Computed values

Task: estimate the r2SCAN+D3(BJ) result for a neutral missing Ti atom (V_{Ti}) in PtTiS3Se in Cm, No. 8 (36 atoms/cell).
Answer: average displacement of first-nearest-neighbor atoms away from the defect site -0.390 Å and largest displacement of a host atom 2.155 Å

Q: What does r2SCAN+SOC give for SrKSb in P6_3/mmc, No. 194 (remark: doubtful: it includes the strain energy of another functional's geometry)?
A: The formation enthalpy is -0.98 eV per atom.

Task: estimate the optB88-vdW result for a neutral missing Al atom (V_{Al}) (next to 3 P and 1 Sb) in Al6P2AsSb3 in P3m1, No. 156 (48-atom simulation cell, with respect to the elemental phases) (remark: doubtful: it includes the strain energy of another functional's geometry).
Answer: E_form 3.01 eV

Q: What does HSE06 give for InGa4PSb4 in R3m?
A: The electronic DOS in a window of about ±0.2 eV centered on the Fermi energy is 0.030 states/eV per atom.

Task: estimate the HSE06 result for Sn substituting for Hf (6-fold site) in HfGeSiN4 in Cm (1 in 4).
Answer: theoretical max. energy gap near E_F 2.972 eV and theoretical highest occupied to lowest unoccupied eigenvalue gap 2.972 eV

Q: What does r²SCAN give for the (100) surface of LiO3 in Imm2 (4.1 Å film)?
A: The theoretical band gap E_g is 0.00 eV.

Q: What does HSE06 give for AgPt in Pmmn, No. 59?
A: The electronic DOS in a window of about ±0.2 eV centered on the Fermi energy is 0.334 states/eV per atom and the mean Fermi velocity ⟨v_F⟩ is 9.663 10⁵ m/s.

Q: What does PBEsol give for the (110) surface of Mg2TaPt3 in P4/mmm (8.1 Å film)?
A: The γ_surf is 1.99 J m⁻².

Task: estimate the BEEF-vdW result for PdPt5Te6S6 in Cm, No. 8.
Answer: theoretical band gap E_g 0.00 eV

Q: What does PET-OMat-S (machine-learned potential) give for a substitutional Lu impurity at the Nb site (Lu_{Nb}) in ferroelectric lithium niobate (1/8 substitution)?
A: The ΔE_sub is 2.32 eV.

In the lab, CaAgP (P-62m) shows a volume of 19.93 Å³/atom (diffraction).
Q: What does MACE-MPA-0+D3(BJ) (machine-learned potential) give for CaAgP in P-62m?
A: The average volume per atom is 19.3 A^3/atom.

Q: What does PBEsol give for HfRuNiSi2 in I-4m2?
A: The electronic DOS in a window of about ±0.4 eV centered on the Fermi energy is 0.463 states/eV per atom.